tetragonal lithium indate (space group P4$_{1}$2$_{1}$2) was studied in PBEsol, where its volume equals 13.5 Å³ per atom.
Experimentally, unstrained Mg2Cu (Fddd) has a volume of 18.22 Å³/atom (diffraction). Within PBEsol, Mg2Cu (space group P6222) (-2% uniaxial strain along [1-100]) is found to have a volume of 17.5 Å³ per atom.
Within SevenNet-l3i5 (machine-learned potential), hexagonal Cr$_{2}$CN (space group P$\bar{6}$m2) (uniaxial [0001] strain of -3%) is found to have a volume of 8.4 Å³ per atom.
Within PBEsol, monoclinic Ba$_{4}$P$_{2}$FCl (space group C2/m) ((010) in-plane biaxial strain of +1%) is found to have a volume of 32.0 Å³ per atom.
HfSnSi2O8 (space group I-4m2) (-0.5% uniaxial strain along [001]) was studied in MACE-MPA-0 (machine-learned potential), where its volume equals 11.0 Å³ per atom.
rhombohedral ZnCaF$_{2}$I$_{2}$ (space group R$\bar{3}$m) was studied in PET-OMat-S (machine-learned potential), where its volume equals 35.1 Å³ per atom.
Within r2SCAN+rVV10, Sn2S3Se (space group Cm) is found to have a volume of 23.9 Å³ per atom.
Experiment gives MgO (Fm-3m) a volume of 9.35 Å³/atom (300 K, diffraction). MgO (space group F-43m) was studied in rSCAN, where its volume equals 11.9 Å³ per atom.
Within PET-MAD-S 1.6 (machine-learned potential), rhombohedral MgCaGe$_{2}$Si$_{2}$ (space group R3m) is found to have a volume of 21.3 Å³ per atom.
In experiments on unstrained Si3N4 (P63/m), the volume is 10.39 Å³/atom (150 K, diffraction). Within PBEsol, willemite-II Si3N4 (space group I-43d) (+0.75% uniaxial strain along [111]) is found to have a volume of 9.7 Å³ per atom.
W3MoS6Te2 (space group Pm) (+0.75% biaxial strain in the (001) plane) was studied in PBE+D3(BJ), where its volume equals 19.5 Å³ per atom.
Within PBE, rhombohedral ordered Ga$_{0.5}$Al$_{0.5}$As$_{0.5}$Sb$_{0.5}$ (space group R3m) ((0001) in-plane biaxial strain of +0.8%) is found to have a volume of 27.0 Å³ per atom.
Within rVV10, trigonal MoWTaS$_{6}$ (space group P3m1) ((0001) in-plane biaxial strain of +0.75%) is found to have a volume of 19.1 Å³ per atom.
Within PBE, trigonal PbCa$_{2}$F$_{6}$ (space group P$\bar{3}$m1) ((11$\bar{2}$0) in-plane biaxial strain of +0.5%) is found to have a volume of 15.3 Å³ per atom.
CdHgSe2 (space group P3m1) was studied in PET-OMat-S+D3(BJ) (machine-learned potential), where its volume equals 29.2 Å³ per atom.
SrSc2B2O7 (space group R32) was studied in PBEsol, where its volume equals 16.4 Å³ per atom.